First-principles data

Bi1 Na1 O2 (C2/c); MACE-MPA-0 (machine-learned potential) (remark: without LO-TO splitting); highest-frequency Γ mode without LO–TO splitting: 439 cm-1
N5 Ta4 Ti1 (P-6m2); PET-OMat-S (machine-learned potential) (remark: without LO-TO splitting); highest-frequency Γ mode without LO–TO splitting: 613 cm-1
RuAl2 (I4/mmm), +1% biaxial strain in the (001) plane; GGA-PBE (remark: without LO-TO splitting); highest-frequency Γ mode without LO–TO splitting: 438 cm-1
cubic InAs (F-43m), biaxial ε_∥ = -3%, (001) plane; MACE-MPA-0 (machine-learned potential) (remark: without LO-TO splitting); highest-frequency Γ mode without LO–TO splitting: 216 cm-1; vs measured: unstrained InAs (zincblende, F-43m): highest zone-centre phonon 217.4 cm⁻¹ (300 K, polarized micro-Raman)
Ga2 In1 P3 (Cc); LDA (remark: without LO-TO splitting); highest-frequency Γ mode without LO–TO splitting: 383 cm-1
Ba1 Ca1 Hf1 O6 Zr1 (Pmmm); MACE-MPA-0 (machine-learned potential) (remark: without LO-TO splitting); highest-frequency Γ mode without LO–TO splitting: 779 cm-1
Mg1 O2 Zn1 (R-3m), +2.4% (0001) biaxial strain, out-of-plane dimension fixed; MACE-MPA-0 (machine-learned potential) (remark: without LO-TO splitting); highest-frequency Γ mode without LO–TO splitting: 483 cm-1
Bi1 Co4 In1 (P-6m2); SevenNet-0 (machine-learned potential) (remark: without LO-TO splitting); highest-frequency Γ mode without LO–TO splitting: 204 cm-1